DFT results

compound, symmetry, system, method, remark, result, observed
Mg2Zr5O12, P1, -, hybrid DFT (HSE06), -, calculated band gap 5.6 eV, -
CsTmCdTe₃, Cmcm, -, r2SCAN+rVV10, 4f moments left out, magnetic moment 0.0 μB/atom, -
Ca2FeTaO6, P21/c, -, r2SCAN+U, -, shear modulus 95 GPa; Young's modulus 242 GPa, -
β-GeSe₂, -, -, HSE06+D3, -, calculated least direct gap 2.44 eV; density 4.61 g/cm³; energy above competing phases 17 meV/atom, "band gap 2.5 eV (crystalline), density 4.39 g/cm³ (layered, α-GeS2 type)"
Nb₂PdSe₆, C2/m, -, r2SCAN+rVV10, -, magnetic moment 0.0 μB/atom, -
Sc₂Ni₃, Cmce, -, DFT (r2SCAN), another defect is cheaper, energy of the cheapest swap of two unlike atoms 1.91 eV, -
Zr₂Co₃Si₅, Ibam, -, DFT (r2SCAN), -, bulk modulus 187 GPa, -
RbHgSb, P6₃/mmc, -, r2SCAN+rVV10, -, formation energy -0.5 eV/atom, -
6H-CaAlSi, P63/mmc, -, DFT (PBEsol), -, density 2.44 g/cm³; energy above competing phases 5 meV/atom; states at Fermi level 0.34 per eV per atom, -
Ac3AlSe6, Cmc21, -, r2SCAN+rVV10, -, bulk modulus 50 GPa, -
WAl5, P6322, (0001) surface, DFT (r2SCAN), -, surface energy 1.7 J/m2, -
MnFeGa, Pnma, -, DFT (r2SCAN), -, energy of the cheapest swap of two unlike atoms 0.30 eV, -
MgNi3Rh3P4, P-6m2, -, DFT (r2SCAN), -, formation energy -0.7 eV/atom, -
D019 Mn3Ga, P63/mmc, "(0001) surface, slab: large", RPBE, -, adsorption energy of N by RPBE -0.82 eV; adsorption energy of O by RPBE -1.01 eV; adsorption energy of N less that of O by RPBE 0.19 eV, -
pyrite-type ZnSe₂, -, -, DFT (LDA), -, binding energy of a hydrogen-like donor 10.0 meV; orbital radius of a hydrogen-like donor 30.1 Å; static permittivity that screens a point charge 23.5, -
ThCo₂Al₅(103) surface, Immm, -, RPBE, -, adsorption energy of Cl by RPBE -1.496 eV, -
Ba₂Sr₂Au₃, Cmcm, -, DFT (r2SCAN), -, formation energy -0.7 eV/atom, -
ErMoO4Cl, C2/m, -, DFT (r2SCAN), 4f levels left out, calculated band gap 2.9 eV, -
Ni₅ZrO₄(BO₃)₂(120) surface, Pmc2₁, -, r2SCAN+U+rVV10, -, semilocal electron affinity 2.95 eV; semilocal ionisation energy 4.83 eV, -
LaYTe3, Cmcm, -, hybrid DFT (HSE06), -, calculated least direct gap 1.08 eV; density 6.00 g/cm³; energy above competing phases 12 meV/atom, -
Zr₅Al₃C, P6₃/mcm, -, DFT (PBEsol), -, shear modulus 68 GPa; Young's modulus 169 GPa, -
BiNiSe, P2₁3, -, r2SCAN+rVV10, -, volume 20 Å³/atom, -
CdAu2F8, P4/mcc, -, DFT (r2SCAN), -, elongation of the equilibrium shape 1; flatness of the equilibrium shape 1.15; share of the equilibrium shape on its main form of face 43 %; mean surface energy of the equilibrium shape 0.327 J/m²; formation energy of a 5 nm particle -1.540 eV per atom; sphericity of the equilibrium shape 0.89, -
SrHfO3, Pnma, -, DFT (r2SCAN), -, formation energy -3.7 eV/atom, "formation enthalpy -1784 kJ/mol (298 K, Kubaschewski's thermochemical tables)"
Cu₂ZrTe₃(201̄) surface, C2/m, -, the study of adsorption in BEEF-vdW (on RPBE's structures), -, spread of the adsorption energy of H over BEEF-vdW's ensemble 0.13 eV, -
Ca₄AsCl₅, C2/m, -, hybrid DFT (HSE06), -, calculated least direct gap 2.63 eV, -
TiSCl(012) surface, Pmmn, -, r2SCAN+rVV10, -, work function 5.3 eV, -
NaSr₈Mn₁₅Sb₁₆, Cm, -, r2SCAN+rVV10, -, density 5.18 g/cm³; energy above competing phases 16 meV/atom; cohesive energy 3.49 eV/atom; states at Fermi level 0.15 per eV per atom, -
Ni₃N(112̄1) surface, P6₃22, -, RPBE, "on (11−21), next to Ni", barrier to splitting gaseous CO2 in RPBE 0.685 eV; energy of CO2's fragments side by side in RPBE -0.49 eV; transition-state energy for splitting CO2 in RPBE 0.68 eV, -
ThTcBr, R3̄m, -, r2SCAN+rVV10, -, density 8.18 g/cm³; energy above competing phases -37 meV/atom; cohesive energy 5.78 eV/atom; states at Fermi level 0.62 per eV per atom, -
SrPd6Al4, P-6m2, -, DFT (r2SCAN), -, volume 17 Å³/atom, -
Mg₄Nb₂O₉, P3̄c1, -, DD-r2SCANH with spin-orbit coupling, -, calculated band gap 6.6 eV, -